Crystal & Symmetry & System & Theory & Remark & Result & expt. \\
\hline
rock-salt BaS & - & +2% uniaxial strain along [001], other dimensions held & DFT (PBEsol) & - & static k value 15.5 & unstrained BaS (Fm-3m): static permittivity = 11.3 \\
Cu & Fm$\bar{3}$m, #225 & - & DFT (PBE) & - & V/N 11.9 A^3/atom & volume = 11.81 Å³/atom (diffraction) \\
YAlO$_3$ & R$\bar{3}$c, #167 & +1% biaxial strain in the (0001) plane & DFT-LDA & - & V/N 9.9 A^3/atom & unstrained YAlO3 (P63/mmc): volume = 12.34 Å³/atom (diffraction) \\
Sc4InN5 & R-3m & -1.6% biaxial strain in the (0001) plane & DFT (PBEsol) & - & V/N 11.2 A^3/atom & - \\
CsCNS & Pnma, #62 & - & r²SCAN+rVV10 & - & m$_e$* 0.86 m₀ & - \\
Cu$_3$Ni & I4/mmm, #139 & -2% uniaxial strain along [100] & DFT (PBEsol) & - & avg. Fermi velocity v$_F$ 5.562 10⁵ m/s; strain-induced change in total energy 1.412 meV/atom; stress along the uniaxial loading direction (positive for tension) -1.886 GPa & - \\
Cd$_3$Ag$_2$ & P4/mmm, #123 & - & DFT (PBEsol) & - & volumetric mass density 9.899 g/cm^3; mean nearest-neighbour (NN) spacing 2.883 angstrom; lattice constant a 3.441 angstrom; lattice parameter c 15.67 angstrom; first-shell ⟨d⟩ at the Cd site 3.086 angstrom & - \\
CaMgNH & I$\bar{4}$m2, #119 & - & PET-MAD-S 1.6 (machine-learned potential) & - & bulk modulus 72 GPa & - \\
PtHgIn & P3m1 & -3.6% biaxial strain in the (0001) plane & DFT-LDA & - & N(E) within ~0.2 eV of E$_F$ 0.416 states/eV per atom & - \\
Al5InP6 & P31m & - & DFT (PBEsol) & - & static k value 11.1 & - \\
Zr$_3$VN$_4$ & Pm$\bar{3}$m, #221 & +1% biaxial strain in the (001) plane, other dimensions held & DFT (PBE) & - & N(E) within ~0.4 eV of E$_F$ 0.287 states/eV per atom; maximum local spin moment 1.706 Bohr magnetons; strain-induced change in total energy 4.240 meV/atom; mean in-plane normal stress in the tension-positive convention 5.883 GPa & - \\
MoReS$_3$Se & P3m1, #156 & -1.5% biaxial strain in the (0001) plane, other dimensions held & optB88-vdW & - & N(E) within ~0.2 eV of E$_F$ 0.348 states/eV per atom & - \\
SiGe & Pmma, #51 & +3.6% shear strain between [010] and [100] & DFT (PBE) & doubtful: the gap is so narrow that the bands may be crossed or inverted & calculated minimum direct band gap 0.498 eV & - \\
YGe2TaO6 & Fm-3m & - & DFT-LDA & - & m$_e$* 0.28 m₀ & - \\
FeCo$_3$PtNi$_3$ & Pmm2, #25 & +1.2% uniaxial strain along [010] & DFT (PBEsol) & - & longest Co bond length in the first coordination shell 2.598 angstrom; strain averaged over the two transverse directions -0.286 % & - \\
LaScTa₂O₈ & Cm & -1.5% [001] uniaxial strain & SevenNet-0 (machine-learned potential) & - & strain-induced change in total energy 1.279 meV/atom; stress along the uniaxial loading direction (positive for tension) -1.978 GPa & - \\
SnGe$_3$Si$_2$N$_8$ & Pm, #6 & - & MACE-MPA-0 (machine-learned potential) & - & θ$_D$^el 542.1 K & - \\
SrAl$_2$ZrO$_6$ & I$\bar{4}$2m, #121 & - & SCAN & - & V/N 10.1 A^3/atom & - \\
WVN$_2$ & Pmm2, #25 & on the lattice of NbVN2 & LDA (VWN) & - & calculated energy gap 0.00 eV & - \\
CsKPb$_2$Cl$_6$ & P4/mmm, #123 & - & PET-OMat-S+D3(BJ) (machine-learned potential) & - & lowest zone-center optical phonon frequency (negative if imaginary) -55.32 1/cm & - \\
AlAuNi$_2$Sb$_2$ & R3m, rhombohedral & - & DFT (PBE) & - & N(E) within ~0.2 eV of E$_F$ 0.402 states/eV per atom & - \\
rutile FeF$_2$ & P4$_2$/mnm, #136 & - & PET-OMat-S (machine-learned potential) & - & V/N 12.8 A^3/atom & volume = 12.17 Å³/atom (diffraction) \\
Pt$_3$PdSi$_4$ & Pm, #6 & +1.5% uniaxial strain along [100], other dimensions held & DFT (PBEsol) & - & calculated energy gap 0.00 eV & - \\
Au$_5$Ag & P2/m, #10 & -1.2% biaxial strain in the (001) plane & DFT (PBE) & - & V/N 17.8 A^3/atom & - \\
Cr$_2$TiS$_4$ & C2/m, #12 & -1% uniaxial strain along [001] & DFT (PBEsol) & - & N(E) within ~0.2 eV of E$_F$ 0.517 states/eV per atom; DOS spin polarization near E$_F$ 26.59 %; maximum local spin moment 2.393 Bohr magnetons; strain-induced change in total energy 0.596 meV/atom; stress along the uniaxial loading direction (positive for tension) -1.216 GPa & - \\
hexagonal Gd$_2$O$_3$ & - & - & r2SCAN meta-GGA & - & maximum local spin moment 6.752 Bohr magnetons & - \\
ordered In$_{0.5}$Ga$_{0.5}$AlO$_3$ & R3, #146 & - & DFT-LDA & doubtful: it includes the strain energy of another functional's geometry & heat of formation -2.64 eV per atom & - \\
CdCu$_2$O$_3$ & P3m1, #156 & - & WC & doubtful: it includes the strain energy of another functional's geometry & heat of formation -0.61 eV per atom & - \\
CdHgZnS$_3$ & P3m1, #156 & -1% biaxial strain in the (0001) plane & PET-MAD-S 1.6 (machine-learned potential) & - & lowest zone-center optical phonon frequency (negative if imaginary) 26.18 1/cm & - \\
PtMoS$_4$ & Imma, #74 & - & PET-MAD-S 1.6 (machine-learned potential) & - & bulk modulus 56 GPa & - \\
CrMnTe$_2$ & Imm2, #44 & - & MACE-MPA-0 (machine-learned potential) & without LO-TO splitting & highest optical phonon frequency at Γ 179 1/cm & - \\
Sc2InN3 & P-3m1 & +3.6% shear strain between [0001] and [1-100] & DFT (PBEsol) & - & calculated energy gap 0.38 eV & - \\